Calculated properties

formula  space group  experimental value  method  remark  result
RuCsS₂  C2/m  -  r2SCAN+rVV10  -  electron effective mass along the c axis 1.6 mₑ; effective electron mass in the b direction 5.3 mₑ; effective electron mass along a* 18 mₑ
BaFe2Se3  Pm  BaFe2Se3 (Pnma): volume 24.50 Å³/atom (5 K, diffraction)  r2SCAN+rVV10  -  volume 24.7 Å3/atom
PtCuSbS₃  P2₁2₁2₁  -  r2SCAN meta-GGA  -  5p orbital population per Sb atom (occupied states) 2.5; 3p orbital population per S atom (occupied states) 4.6; S 3p-band center vs. VBM (occupied states) -4.13 eV
Dy5CoSb2  Pnma  -  r2SCAN+rVV10  -  Dy 5d PDOS at EF (states/eV/Dy atom) 0.49; Co 3d PDOS at EF (states/eV/Co atom) 0.25; Sb 5s PDOS at EF (states/eV/Sb atom) 0.004; Sb 5p PDOS at EF (states/eV/Sb atom) 0.058
ZnHfGe  I4/mmm  -  r2SCAN meta-GGA  -  elastic shear modulus 60.0 GPa; Young's modulus (Y) 155 GPa; Poisson's ratio 0.29; volumetric mass density 10.4 g/cm^3; B 123 GPa; Ranganathan–Ostoja-Starzewski anisotropy index 1.1
Sn₃SbAs₂  Fmm2  -  r2SCAN+rVV10  -  volume-specific absorption cross-section σ_abs/V of a small sphere in H₂O (400–700 nm) 7.6 μm²/μm³; volume-specific absorption cross-section σ_abs/V of a small sphere in H₂O (700–1350 nm) 3.6 μm²/μm³
Tb(HSeO₃)(SeO₃)·2H₂O  P2₁2₁2₁  -  r2SCAN+rVV10  4f levels left out  computed band gap Eg 5.06 eV
Al₅Pd₄Ni  P4/mmm  -  r2SCAN meta-GGA  -  volume 13.7 Å3/atom
NiRh6Zn  C2/m  -  r2SCAN meta-GGA  -  net spin moment 0.22 Bohr magnetons per atom
Tl2PmTbSe4  P2/m  -  r2SCAN+rVV10  -  volume 29.3 Å3/atom
TlMgMnCl5  C2/c  -  r2SCAN+U+rVV10  -  volume 26.1 Å3/atom
ZrInCuTeSe₂  Cmcm  -  r2SCAN+rVV10  -  DOS at EF 0.026 per eV per atom
PrCo2As2  I4/mmm  -  r2SCAN meta-GGA  -  reflectance at 450 nm 40 %; reflectance at 550 nm 43 %; reflectance at 633 nm 46 %; reflectance at 650 nm 47 %
V₂AmCaO₈  I-4m2  -  r2SCAN meta-GGA  -  effective mass of electrons 11.00 mₑ
InPd₅Y₁₂  Immm  -  r2SCAN meta-GGA  -  mean net atomic charge of Y from Bader analysis 1.16 e; mean net atomic charge of Pd from Bader analysis -2.27 e; mean net atomic charge of In from Bader analysis -2.57 e
RbCu2AuS2  C2/m  -  r2SCAN+rVV10  -  mh* (∥ b) 0.39 mₑ; hole effective mass mh* at 18° from [100] 0.70 mₑ; effective mass of holes at 18° to the ab-plane normal 1.6 mₑ
Au₅Cs₈At  I-4  -  r2SCAN meta-GGA  -  minimum Cs–Au interatomic distance 3.63 Å; minimum Cs–At interatomic distance 3.84 Å
double hexagonal close-packed Ce  -  -  r2SCAN meta-GGA  -  5d orbital population per Ce atom (occupied states) 2.5; EF-referenced center of mass of the occupied Ce 5d partial DOS -1.34 eV; 4f orbital population per Ce atom (occupied states) 1.1; EF-referenced center of mass of the occupied Ce 4f partial DOS -0.58 eV
LiUNpSe4  Imma  -  r2SCAN+rVV10  -  minimum Li–Se interatomic distance 2.64 Å; minimum U–Se interatomic distance 2.83 Å; minimum Np–Se interatomic distance 2.91 Å
Ga₈YCa₂  Immm  -  r2SCAN meta-GGA  -  mean net atomic charge of Ca from Bader analysis 1.39 e; mean net atomic charge of Y from Bader analysis 1.66 e; mean net atomic charge of Ga from Bader analysis -0.56 e
Ba6IrAg  P-31c  -  r2SCAN meta-GGA  -  mean net atomic charge of Ba from Bader analysis 0.67 e; mean net atomic charge of Ir from Bader analysis -2.38 e; mean net atomic charge of Ag from Bader analysis -1.60 e
Hg₂Li₂TeO₆  C2/m  -  r2SCAN meta-GGA  -  Vzz at the Li nucleus 0.132 ×10²¹ V/m²; EFG asymmetry parameter η at the Li site 0.02; size of the Li NMR quadrupolar coupling CQ 0.128 MHz; highest Li NQR frequency 0.064 MHz; Vzz at the Te nucleus -22.7 ×10²¹ V/m²; EFG asymmetry parameter η at the Te site 0.03
double perovskite IrCuSr₂O₆  -  -  r2SCAN meta-GGA  -  effective mass of electrons 2.00 mₑ
Co₃WZr₂  R-3m  -  r2SCAN meta-GGA  -  (ρλ)_max (worst transport axis) 30.0 ×10⁻¹⁶ Ω m²